Computed values

Calculations on KCuS [P-6m2] with DFT (r2SCAN) yield a theoretical direct gap E_g,dir of 0.867 eV.
With r2SCAN-L, we obtain for calcium oxide (CaO) (shear strain of +1.8% between the [110] and [001] directions) a theoretical direct gap E_g,dir of 4.207 eV. As measured, unstrained CaO (NaCl type, Fm-3m) has a smallest direct gap of 6.88 eV (single crystal, 2 K, direct gap at X point).
With TASK, we obtain for CdCuNaS₂ [P3m1] a theoretical direct gap E_g,dir of 1.148 eV.
With MS2, we obtain for LuKO₂ [P6₃/mmc] a theoretical direct gap E_g,dir of 3.835 eV.
With B1WC, we obtain for Al₃GaAs₃Sb [P3m1] (+1.2% equibiaxial strain in (0001)) a theoretical direct gap E_g,dir of 0.912 eV, an E(ε) − E(0) of 3.142 meV per atom and an average of the two in-plane principal stresses (tension taken as positive) of 1.809 GPa.
Calculations on ZnHOF [Pmn2₁] with DD-r2SCANH yield a theoretical direct gap E_g,dir of 7.147 eV.
With HISS+SOC, we obtain for inverse spinel magnesium orthotitanate [Imma] a theoretical direct gap E_g,dir of 5.184 eV.
Calculations on PtSnS₂Se₂ [P3̄m1] (+2% equibiaxial strain in (0001)) with HSE06+D3(BJ) yield a theoretical direct gap E_g,dir of 1.288 eV, an E(ε) − E(0) of 8.536 meV per atom and an average of the two in-plane principal stresses (tension taken as positive) of 3.252 GPa.
With DD-r2SCANH+SOC, we obtain for Sn₃Hf₂S₁₀ [P3̄m1] (shear strain of +1.8% between the [112̄0] and [0001] directions) a theoretical direct gap E_g,dir of 2.788 eV.
With hybrid DFT (HSE06), we obtain for AlGa₃As₃P [R3m] a theoretical direct gap E_g,dir of 1.619 eV.
Calculations on CoCaLiH₆ [F4̄3m] with hybrid DFT (HSE06) yield a theoretical direct gap E_g,dir of 4.504 eV.
Calculations on ZnTiN2 [I-42d] (+2.25% shear strain between [001] and [100]) with hybrid DFT (HSE06) yield a theoretical direct gap E_g,dir of 3.704 eV.
With B1WC, we obtain for Zn₄MgS₄Te [R3m] a theoretical direct gap E_g,dir of 1.286 eV.
Calculations on GaAgSiSe₄ [I4̄] (using the AgInSiSe₄ cell parameters) with r2SCAN+SOC yield a theoretical direct gap E_g,dir of 1.998 eV.
Calculations on Mg₂Cd₂STe₃ [P3m1] with WC yield a theoretical direct gap E_g,dir of 1.022 eV.
With RS-DDH, we obtain for aluminum arsenide (AlAs) (+3% strain along [110], no Poisson relaxation) a theoretical direct gap E_g,dir of 2.421 eV. As measured, unstrained AlAs (F-43m) has a smallest direct gap of 3.1 eV.
With hybrid DFT (HSE06), we obtain for Ti₂Ge₃C₅ [P3m1] a theoretical direct gap E_g,dir of 2.389 eV.
With hybrid DFT (HSE06), we obtain for AuCaSrSb [F4̄3m] (under uniaxial strain of +0.75% in the [100] direction) a theoretical direct gap E_g,dir of 0.675 eV, an E(ε) − E(0) of 0.264 meV per atom and a uniaxial tensile stress (negative in compression) of 0.394 GPa.
Calculations on ZnF2 [R-3m] with r2SCAN+D3(BJ) yield a theoretical direct gap E_g,dir of 4.713 eV. Experimentally, ZnF2 (P42/mnm) has a band gap of 7.0 eV.
With DFT (r2SCAN), we obtain for AlB₄N₅ [R3m] (under 5 GPa) a theoretical direct gap E_g,dir of 4.639 eV.
With B3LYP+SOC, we obtain for chalcopyrite cadmium silicon arsenide (shear strain of +3% between the [110] and [001] directions) a theoretical direct gap E_g,dir of 1.196 eV, an E(ε) − E(0) of 3.326 meV per atom and a shearing stress (τ) of 1.422 GPa. Experimentally, unstrained CdSiAs2 (I-42d) has a band gap of 1.6 eV.
With M06-2X, we obtain for ordered Ga₀.₈Al₀.₂P [I4̄] (using the Ga₄AlAs₅ cell parameters) a theoretical direct gap E_g,dir of 4.368 eV.
With hybrid DFT (HSE06), we obtain for α-cadmium sulfate [Pmn2₁] (under 2 GPa) a theoretical direct gap E_g,dir of 5.697 eV.
With HISS, we obtain for TlSiS₃ [P3̄1m] (+1.5% equibiaxial strain in (0001)) a theoretical direct gap E_g,dir of 1.735 eV.